DFT results

La2CuAu3In4 [P-4m2] | r2SCAN | volume 24 Å³ per atom
InNbP2O8 [C2/m] | r2SCAN | volume 16 Å³ per atom
Zn$_{2}$SrO$_{3}$ [Immm, #71] | HSE06 | volume 12 Å³ per atom
C$_{6}$H$_{8}$N$_{8}$O$_{8}$ [C2/m, #12], 3 GPa | PET-OMAD-S+D3(BJ) (machine-learned potential) | volume 8 Å³ per atom; vs expt.: C6H8N8O8 (C2/m) at ambient pressure: volume 9.69 Å³/atom (294 K, diffraction)
purple gold (Al$_{2}$Au) | LDA | volume 18 Å³ per atom; vs expt.: volume 18.00 Å³/atom (diffraction)
CuRh$_{8}$ [I4/mmm, #139], 16 GPa | vdW-DF2 | volume 14 Å³ per atom
TiPbO$_{3}$ [R3c, #161] | WC | volume 12 Å³ per atom; vs expt.: TiPbO3 (P4mm): volume 12.68 Å³/atom (298 K, diffraction)
In$_{4}$C$_{3}$ [R-3m, #166], +4.5% uniaxial deformation along [11-20] | r2SCAN | volume 17 Å³ per atom
C$_{10}$HgMn$_{2}$O$_{10}$ [P-1, #2], 1.5 GPa | r2SCAN+rVV10 | volume 14 Å³ per atom; vs expt.: C10HgMn2O10 (P-1) at ambient pressure: volume 16.19 Å³/atom (diffraction)
tetragonal SiS$_{2}$ [I-42d, #122], 1.5 GPa | r2SCAN | volume 21 Å³ per atom; vs expt.: SiS2 (I-42d) at ambient pressure: volume 21.34 Å³/atom (diffraction)
GaNi$_{8}$Ge$_{2}$ [Immm, #71] | r2SCAN | volume 12 Å³ per atom
C$_{12}$H$_{16}$CdN$_{2}$S$_{8}$ [C2/m, #12] | r2SCAN+D3(BJ)-ATM | volume 14 Å³ per atom
Mg$_{2}$Pb$_{3}$S$_{5}$ [I4/mmm, #139] | MACE-MPA-0 (machine-learned potential) | volume 24 Å³ per atom
AlRu$_{2}$Nb [P4/mmm, #123], (100) plane strained biaxially by -0.5% | AM05 | volume 14 Å³ per atom; vs expt.: unstrained AlRu2Nb (Fm-3m): volume 14.43 Å³/atom (diffraction)
tetragonal Co4EuP3 [P4/mmm], ε_biax = +2% in the (001) plane | HSE06 | volume 14 Å³ per atom
ScS$_{4}$ [P4/mcc, #124] | OFR2 | volume 20 Å³ per atom
Ga$_{4}$TeSe$_{3}$ [Pm, #6] | HSE06+D3 | volume 27 Å³ per atom
CuAlCo$_{2}$ [P4mm, #99] | PBEsol | volume 11 Å³ per atom
CrV2WN4 [P-6m2], -3% uniaxial strain along [0001] | r2SCAN | volume 9 Å³ per atom
Zn$_{2}$AgCu$_{3}$Si$_{2}$S$_{8}$ [C2, #5] | PET-OMAD-S (machine-learned potential) | volume 18 Å³ per atom
SnPdGd [P-62m, #189] | MACE-MPA-0 (machine-learned potential) | volume 23 Å³ per atom; vs expt.: SnPdGd (Pnma): volume 22.08 Å³/atom (diffraction)
In$_{2}$CaSb [P4/mmm, #123] | HSE06 | volume 27 Å³ per atom
Sr4CaO5 [I4/m] | MACE-MPA-0 (machine-learned potential) | volume 17 Å³ per atom
Ir3PtAg [R3m], at 2.5 GPa | SevenNet-l3i5 (machine-learned potential) | volume 15 Å³ per atom